Calculated properties

1. In3BN4 (P3m1): GW (G0W0@PBE) calculated band gap 0.5 eV
2. BaPbTi2O6 (I4mm): rev-vdW-DF2+U calculated direct band gap 2.618 eV
3. Li2AgIn (F-43m): GGA-PBE density of states within about 0.2 eV of the Fermi energy 0.330 states/eV per atom, avg. Fermi velocity v_F 10.14 10⁵ m/s
4. CsLaCl4 (R-3m), at 1.5 GPa: GGA-PBE calculated band gap 4.1 eV
5. scheelite lutetium vanadate: HSE calculated direct band gap 4.125 eV [lab value: LuVO4 (I41/amd): band gap 3.76 eV (optical absorption)]
6. NbW3Se8 (P-6m2): rVV10 elastic constant C33 57.58 GPa, elastic constant C44 12.52 GPa, Poisson's ratio (Voigt–Reuss–Hill average) 0.251
7. GeSi3 (P3m1), +2% biaxial strain in the (10-10) plane, other dimensions held: LDA lowest ω_opt(Γ) (< 0 if imaginary) 92.60 cm⁻¹
8. TaPtSe4 (C2/m), at 4 GPa: PBE+D3(BJ) density of states within about 0.2 eV of the Fermi energy 0.566 states/eV per atom
9. Na2BiAsSnS6 (P3): LDA effective mass of electrons 0.47 m_e
10. Y (R-3m), at 6 GPa: AM05+SOC density of states within about 0.2 eV of the Fermi energy 1.250 states/eV per atom
11. HfSe2 (Fm-3m): optB88-vdW mean atomic volume 24 Å³ per atom
12. NaMoO2 (R-3m), +1.5% biaxial strain in the (11-20) plane: GGA-PBEsol density of states within about 0.2 eV of the Fermi energy 0.268 states/eV per atom, avg. Fermi velocity v_F 6.224 10⁵ m/s, E_strained − E_unstrained 4.375 meV atom⁻¹, average of the two in-plane principal stresses (tension taken as positive) 4.876 GPa
13. HfSiC2 (P6_3mc): PET-MAD-S 1.6 (machine-learned potential) ΔE_f -0.2 eV per atom
14. Al2NP (P3m1): PBE+D3(BJ) ΔE_f -0.7 eV per atom
15. ZrPtSi (P4_222), +0.5% uniaxial strain along [100]: GGA-PBEsol lattice parameter c 6.015 Å, calculated density 9.158 g/cm3, average nearest-neighbour interatomic distance 2.613 Å, shortest bond length from Zr to its first coordination sphere 2.646 Å, maximum first-shell bond length around zirconium 3.090 Å, strain averaged over the two transverse directions -0.215 %
16. CoAgBi4 (P2_1/c): SevenNet-l3i5 (machine-learned potential) compression modulus 48 GPa
17. ZrMo3N4 (Cmmm): r²SCAN+SOC mean atomic volume 11 Å³ per atom
18. ordered Sn0.1Ge0.9 (R3m): GGA-PBEsol ΔE_f 0.0 eV per atom
19. YRe2SiC (Cmcm), +3.6% shear strain between [010] and [001]: GGA-PBE density of states within about 0.2 eV of the Fermi energy 0.408 states/eV per atom
20. cubic K2SnBr6 (Fm-3m), +0.8% biaxial strain in the (001) plane: r²SCAN calculated direct band gap 1.601 eV
21. SnSiO4 (P2), at 4.5 GPa: r²SCAN calculated direct band gap 2.855 eV
22. Ba2BiSbO6 (Fm-3m), -1.2% biaxial strain in the (001) plane: PET-OMat-S+D3(BJ) (machine-learned potential) mean atomic volume 16 Å³ per atom [lab value: unstrained Ba2BiSbO6 (Fm-3m): volume 15.79 Å³/atom (diffraction)]
23. ordered Ta0.5Nb0.5N (Pmma): PET-OMat-S (machine-learned potential) mean atomic volume 11 Å³ per atom
24. Ca2TiGeO6 (R3): GGA-PBE (remark: without LO-TO splitting) maximum zone-center phonon frequency (no LO-TO splitting) 656 cm⁻¹